First-principles data

PBEsol run on cubic TiZrPb2O6 (space group Fm-3m) finished: lowest optical-branch frequency at the BZ center (negative for an imaginary mode) = -140.9 cm⁻¹, relative permittivity ε_r (electronic contribution, averaged over directions) = 7.643, isotropically averaged refractive index n(λ → ∞) = 2.765, birefringence Δn (n_e − n_o) = 0.000; vs expt.: PbZr0.5Ti0.5O3 (alloy, P4mm): refractive index = 2.54 (film, ellipsometry at 633 nm); PbZr0.5Ti0.5O3 (perovskite, P4mm): electronic permittivity = 5.64 (film, spectroscopic ellipsometry)
PET-OMat-S (machine-learned potential) run on w-BN (space group P63mc), -2.25% biaxial (0001) strain at constant perpendicular cell length finished: lowest optical-branch frequency at the BZ center (negative for an imaginary mode) = 460.8 cm⁻¹
MACE-MPA-0 (machine-learned potential) run on ScCu2InO4 (space group C2/m), +2% biaxial strain in the (010) plane finished: strain energy = 8.127 meV atom⁻¹, mean biaxial stress (tension positive) = 4.674 GPa
LDA run on 4H-SiC (space group P63mc), -3.6% biaxial (0001) strain at constant perpendicular cell length finished: m_h* (harmonic average over directions) = 0.792 m_0, strain energy = 56.58 meV atom⁻¹, mean biaxial stress (tension positive) = -26.64 GPa; vs expt.: unstrained SiC (4H, P63mc): hole mass = 1 m_e (300 K)
PBE run on Mg3SSeTe (space group P3m1), at 1 GPa finished: m_e* = 0.22 m_0
PBE+U run on tetragonal Ru4EuP2 (space group P42/mnm) finished: largest local magnetic moment (spin contribution) = 6.610 Bohr magnetons
PBE run on FeCo5Pt6 (space group Cmmm) finished: magnetic moment per atom = 1.22 Bohr magnetons per atom
revPBE run on Sr2ZrNbO6 (space group P4/mmm), at 8 GPa finished: volume per atom = 13.6 Å³/atom
GFN1-xTB (tight binding) run on Ga2PAs (space group Pmn21), +0.8% uniaxial strain along [010] finished: volume per atom = 23.3 Å³/atom
LDA run on trigonal Te (space group P3121) finished: bulk modulus B = 45 GPa; vs expt.: bulk modulus = 24 GPa
GFN1-xTB (tight binding) run on orthorhombic Ti3ZrSe8 (space group Cmmm) (remark: doubtful: it relaxed to a cell whose proportions differ from the given one's by over 8%) finished: volume per atom = 22.2 Å³/atom
rigid-ion Morse (force field) run on trigonal Mg4GeSiO8 (space group P3m1), +2.25% biaxial strain parallel to (10-10) finished: volume per atom = 11.4 Å³/atom
PBE run on fluorite TiO2 (space group Fm-3m) finished: m_h* (harmonic average over directions) = 0.570 m_0; vs expt.: TiO2 (anatase, I41/amd): hole mass = 0.8 m_e (298 K)
HSE06 run on NdSe (space group Fm-3m), on the lattice of NdTe finished: calculated energy band gap = 0.00 eV; vs expt.: unstrained NdSe (NaCl type, Fm-3m): band gap = 0 eV (metallic, no gap)
PBE+D3 run on rhombohedral BP (space group R-3m) finished: calculated energy band gap = 0.83 eV; vs expt.: BP (F-43m): band gap = 2.1 eV (indirect)
PBEsol run on monoclinic GaIn2Sc2N5 (space group Cm) finished: m_h* (harmonic average over directions) = 0.470 m_0, Hill shear modulus = 106.6 GPa, Young's modulus (Voigt–Reuss–Hill average) = 270.8 GPa, ν_VRH = 0.270, speed of sound (longitudinal, polycrystalline) = 7.111 km s⁻¹